CuAl2-type Mo₂B / r²SCAN / bulk modulus: 304 GPa [expt.: bulk modulus 310 GPa (powder, XRD in a diamond anvil cell to 40 GPa)]
BiNF₃ (C2/c, No. 15) / r2SCAN+rVV10 / average on-site IFC (Bi): 238 N/m / average on-site IFC (N): 807 N/m / average on-site IFC (F): 96 N/m
AgCuHgGeSe₄ (I4̄, No. 82) / r2SCAN+SOC (remark: The undoped crystal's own electrons and holes change the coefficient by 10 μV/K or more up to 10¹⁹ per cm³ at 300 K, up to 10²⁰ at 600 K and up to 10²⁰ at 900 K, and the second set's often at heavier doping and lower temperature too. Those values, of which some even have their sign reversed, hang on the gap, and on giving electrons and holes the same relaxation time. r2SCAN can close a real gap) / intrinsic σ/τ at 300 K: 0.68 ×10¹⁸ per Ω m s / intrinsic σ/τ at 600 K: 2.0 ×10¹⁸ per Ω m s / intrinsic σ/τ at 900 K: 4.1 ×10¹⁸ per Ω m s
AgGa₃As₂Se₂ (P4̄m2, No. 115), at 300 K / r²SCAN / median group velocity of heat-carrying phonons along the direction of highest thermal conductivity: 1.4 km s⁻¹ / median relaxation time τ of the heat carriers in the direction of maximum thermal conductivity: 7.2 ps
Sr6GeO8 (Fm-3m), electrons / HSE06+SOC / Seebeck coefficient at 600 K and a carrier concentration of 1e+18 cm⁻³: -468 μV/K / Seebeck coefficient at 600 K and a carrier concentration of 1e+19 cm⁻³: -274 μV/K / Seebeck coefficient at 600 K and a carrier concentration of 1e+20 cm⁻³: -107 μV/K
wurtzite ZnO, electrons / HSE06+SOC / Seebeck coefficient at 300 K and a carrier concentration of 1e+18 cm⁻³: -316 μV/K / Seebeck coefficient at 300 K and a carrier concentration of 1e+19 cm⁻³: -138 μV/K / Seebeck coefficient at 300 K and a carrier concentration of 1e+20 cm⁻³: -37 μV/K
La₇GdO₁₂ (I2₁2₁2₁, No. 24), at 300 K / r²SCAN / median mean free path of heat-carrying phonons: 98 nm / median group velocity of heat-carrying phonons: 2.6 km s⁻¹ / median lifetime of heat-carrying phonons: 31 ps
La(CN2)Cl (P21/m), at 600 K / r²SCAN / κL,a: 2.3 W/(m K) / lattice thermal conductivity along the b axis: 2.1 W/(m K) / lattice thermal conductivity along the c axis: 1.4 W/(m K)
TbNi₄Si (Cmmm, No. 65) / r²SCAN / Si a-axis RMS displacement at 298 K: 0.079 Å / RMS atomic displacement (Si, b axis, 298 K): 0.066 Å / rms thermal displacement of Si atoms parallel to c at 298 K: 0.064 Å
Mg₂InWO₆ (P1, No. 1) / r2SCAN+U and HSE06 (remark: signs depend on the cell's orientation) / e11 coefficient: 0.13 C m⁻² / e12 coefficient: 0.47 C m⁻² / e13 coefficient: 0.18 C m⁻² / e14 coefficient: -0.03 C m⁻² / e15 coefficient: 0.48 C m⁻² / e16 coefficient: -0.38 C m⁻²
BaPtS₂ (Cmcm, No. 63) / r2SCAN+SOC (remark: The undoped crystal's own electrons and holes change the coefficient by 10 μV/K or more up to 10¹⁹ per cm³ at 300 K, up to 10²⁰ at 600 K and up to 10²⁰ at 900 K, and the second set's often at heavier doping and lower temperature too. Those values, of which some even have their sign reversed, hang on the gap, and on giving electrons and holes the same relaxation time. r2SCAN usually makes a gap too narrow. HSE06 gives these bands a gap of 0.92 eV) / undoped thermopower at 300 K with ∇T along c: 208 μV/K / undoped thermopower at 600 K with ∇T along c: 100 μV/K / undoped thermopower at 900 K with ∇T along c: 65 μV/K
CaC₄O₄ (I4₁/amd, No. 141), holes / r2SCAN+SOC / Seebeck coefficient at 600 K and a carrier concentration of 1e+18 cm⁻³: 818 μV/K / Seebeck coefficient at 600 K and a carrier concentration of 1e+19 cm⁻³: 619 μV/K / Seebeck coefficient at 600 K and a carrier concentration of 1e+20 cm⁻³: 421 μV/K / Seebeck coefficient at 600 K and a carrier concentration of 1e+21 cm⁻³: 221 μV/K
Y₄C₇ (P2₁/c, No. 14), at 300 K / r²SCAN / intragranular κ_lat along the a axis (grain size 100 nm): 5.6 W/(m K) / lattice thermal conductivity κL of an individual 100 nm crystallite along the b axis: 3.4 W/(m K) / intragrain lattice thermal conductivity along c for a grain size of 100 nm: 3.5 W/(m K)
Ba₃SnS₄ (Pmm2, No. 25) / r2SCAN+rVV10 and r2SCAN / elastic modulus c44: 4.4 GPa / elastic modulus c55: 41.9 GPa / elastic modulus c66: 17.7 GPa
Ti₂VC₂ (C2/m, No. 12) / r²SCAN (remark: without LO-TO splitting) / highest-frequency Γ mode without LO–TO splitting: 707 1/cm
CaZrO₃ (R3̄, No. 148) / r²SCAN / first-neighbor distance r(Zr–O): 2.05 Å / first-neighbor distance r(Ca–O): 2.32 Å